* CaMg$_4$Pd$_2$ (P4$_2$/mnm, #136), (001) surface plane, 6.6 Å thick: SCAN+rVV10 (remark: doubtful) D(E) averaged from about 0.2 eV below to about 0.2 eV above E$_F$ 0.509 states/eV per atom
* Zr4AuSnC2 (P-6m2), neutral C vacancy, 32-atom cell, from the pure elements: MACE-MPA-0 (machine-learned potential) defect formation energy 2.69 eV
* Ca$_2$Ag$_7$AuP$_4$ (Pm, #6): DFT (r2SCAN) ρ 7.337 g/cc, ⟨d$_{NN}$⟩ 2.604 Å, a-axis lattice constant 7.882 Å, b-axis lattice constant 4.160 Å, c 7.979 Å, conventional-cell β 90.37 °
* Mg$_2$Ge$_3$O$_8$ (P6$_3$mc, #186), Cu$_{\mathrm{Mg}}$ center (4-fold site), 1 out of 4: TASK net spin magnetisation per cell 0.995 μ_B, largest on-site spin moment 0.665 μ_B
* Mg$_2$SnSiP$_4$ (I-4, #82), (100) surface plane, 14.5 Å thick: DFT (PBEsol) electron affinity (EA) 3.93 eV
* Y5Ge3 (P63/mcm), Mg substituting for Ge, 1 in 12: hybrid DFT (HSE06) D(E) averaged from about 0.4 eV below to about 0.4 eV above E$_F$ 0.493 states/eV per atom
* Sc$_3$Ir$_3$Ge$_2$Si (P31m, #157): DFT (r2SCAN) D(E) averaged from about 0.4 eV below to about 0.4 eV above E$_F$ 0.299 states/eV per atom
* Ba$_2$SeTe (Pmmn, #59): SCAN (remark: doubtful: it includes the strain energy of another functional's geometry) ΔH$_f$ -2.18 eV per atom
* Zr$_2$AgAl (P4/mmm, #123), Tl$_{\mathrm{Al}}$ center, 1 out of 8: DFT (r2SCAN) ΔE$_{sub}$ 1.03 eV
* TaSn3S4Se4 (P2/m), I substituting for Se (next to 3 Sn), 1 in 8: r2SCAN+D3(BJ) ΔE$_{sub}$ 0.21 eV
* Cu$_2$Co$_8$Ni (C2/m, #12): hybrid DFT (HSE06) (remark: doubtful: the cell isn't fully relaxed) magnetization M 1.54 μ_B/atom
* TaMoS$_4$ (Amm2, #38): rev-vdW-DF2 calculated bandgap 0.00 eV
* Ta2NbC3 (P-3m1), (10-10) surface, 5.4 Å film: DFT (PBEsol) γ$_{surf}$ 3.67 J/m²
* Ti2PtCuAl2 (P-6m2), (11-20) surface, 8.7 Å film: hybrid DFT (HSE06) D(E) averaged from about 0.2 eV below to about 0.2 eV above E$_F$ 0.702 states/eV per atom
* In$_2$HfCl$_2$Br$_4$ (C2/m, #12), (110) surface plane, 11.7 Å thick: r2SCAN+SOC ionization energy 6.60 eV
* scheelite lutetium orthoniobate (I4$_1$/a, #88), (001) surface plane, 5.4 Å thick: MACE-MPA-0 (machine-learned potential) γ$_{surf}$ 0.76 J/m²
* La$_4$Te$_3$S (R-3m, #166), (11-20) surface plane, 10.9 Å thick: r2SCAN+rVV10 E$_{vac}$ − E$_F$ 2.65 eV
* NbPt (P4/mmm, #123): hybrid DFT (HSE06) D(E) averaged from about 0.4 eV below to about 0.4 eV above E$_F$ 0.453 states/eV per atom
* Sc3SiN, (100) film, about 9 Å thick (on the ordered crystal's own axes), with Lu for the outermost Sc: hybrid DFT (HSE06) calculated bandgap 0.00 eV
* SrZn$_2$P$_2$ (I4/mmm, #139): DFT (PBEsol) (remark: without LO-TO splitting) maximum zone-center phonon frequency (no LO-TO splitting) 299 1/cm [experimental value: SrZn2P2 (P-3m1): highest zone-centre phonon = 313 cm⁻¹ (film, Raman)]
* Au$_2$SnS$_2$Te (Cmc2$_1$, #36): hybrid DFT (HSE06) calculated bandgap 1.48 eV
* Au$_5$Ag$_2$Zn$_5$ (C2/m, #12): hybrid DFT (HSE06) D(E) averaged from about 0.4 eV below to about 0.4 eV above E$_F$ 0.248 states/eV per atom
* VNi2Al3 (P4/mmm): WC D(E) averaged from about 0.2 eV below to about 0.2 eV above E$_F$ 0.456 states/eV per atom
* Sr2Sb2Te (I4/mmm), (100) surface, 4.3 Å film: r2SCAN+SOC ionization energy 3.81 eV